First-principles data

1. Mn3V3Li4O12 in F222, #22: PBE+U V/N 10.3 Å³/atom
2. Ga2In3NSb4 in R3m, #160: DFT (PBE) formation energy from the elements 0.07 eV/atom
3. ordered Ta0.25Nb0.75N in C2/m, #12, under 5 GPa pressure: DFT (PBEsol) V/N 10.4 Å³/atom
4. TaHfVSe6 in P3m1, #156, -1.5% biaxial strain parallel to (0001): optB88-vdW N(E) within ~0.2 eV of E_F 0.450 states/eV per atom, spin polarization near the Fermi level 29.74 %, maximum local spin moment 1.179 Bohr magnetons
5. ordered Pd2Ge0.5Si0.5 in P-6, #174, -1% biaxial strain parallel to (0001): DFT (PBEsol) lattice strain perpendicular to the (0001) planes 1.750 %
6. WHfSi2O8 in Pm: DFT (PBE) formation energy from the elements -2.49 eV/atom
7. ordered In0.5Ga0.5S0.125Se0.875 in P3m1, #156: PBE+D3(BJ) calculated band-gap energy 0.48 eV
8. Al3Ag in Cmmm, #65: DFT (PBEsol) N(E) within ~0.2 eV of E_F 0.355 states/eV per atom
9. Mg5ZnSe6 in P4/mmm: MACE-MPA-0 (machine-learned potential) G_VRH 40.91 GPa, E_VRH 100.8 GPa, elastic stiffness coefficient c11 120.7 GPa, elastic stiffness coefficient c12 33.95 GPa, elastic stiffness coefficient c13 36.00 GPa, elastic stiffness coefficient c33 109.6 GPa
10. MoSTe in P3m1, +1% biaxial strain in the (0001) plane: PBE+D3(BJ) lattice strain perpendicular to the (0001) planes -0.417 %
11. RuHfSr2O6 in C2/m, #12, (001)-plane biaxial strain: +2%, cell clamped out of plane: DFT (PBE) ⟨d_NN⟩ 2.152 angstrom, minimum first-shell distance around Sr 2.625 angstrom, maximum first-shell Sr–neighbour separation r_max 3.150 angstrom
12. SnSi9 in I-4m2: GFN1-xTB (tight binding) CBM effective mass 0.45 m_e
13. ordered W0.25Mo0.75S2 in Imm2, #44: GFN1-xTB (tight binding) (remark: doubtful: it relaxed to a cell whose proportions differ from the given one's by over 8%; without LO-TO splitting) maximum zone-center phonon frequency (no LO-TO splitting) 429 cm-1
14. CaAl2Si2-type Mg2BaAs2: r2SCAN meta-GGA formation energy from the elements -1.14 eV/atom
15. beta-ZnNi in Pm-3m, #221: DFT (PBEsol) N(E) within ~0.2 eV of E_F 0.581 states/eV per atom, average v_F 4.810 10⁵ m/s
16. Fe3MgSi2O8 in C2/m, #12: PBE+U V/N 11.2 Å³/atom
17. α-titanium in P6_3/mmc, #194: MS2 V/N 17.2 Å³/atom [expt.: volume = 17.64 Å³/atom (diffraction)]
18. Hf3ZrO8 in P-4m2: r2SCAN meta-GGA CBM effective mass 1.07 m_e
19. CdSnO2 in P4mm, #99: PBE+D3(BJ) ρ 6.550 g/cm3, ⟨d_NN⟩ 2.214 angstrom, cell parameter a 3.950 angstrom, c 4.276 angstrom, mean distance d_avg of the 4 nearest atoms from the Cd site 2.239 angstrom
20. AlSrGe in P-6m2, #187: DFT (PBEsol) formation energy from the elements -0.50 eV/atom
21. MnCdSeTe in Cm, #8, (001)-plane biaxial strain: -1.5%, cell clamped out of plane: DFT (PBEsol) (remark: doubtful: the gap is so narrow that the bands may be crossed or inverted) calculated band-gap energy 0.08 eV
22. Pb3STe2 in I4/mmm, #139: MACE-MPA-0 (machine-learned potential) formation energy from the elements -0.43 eV/atom
23. Sn2SbBr in Amm2, #38, under 1.5 GPa pressure: rVV10 V/N 29.8 Å³/atom
24. NaKNb2O6 in R3: AM05 (remark: doubtful) CBM effective mass 0.71 m_e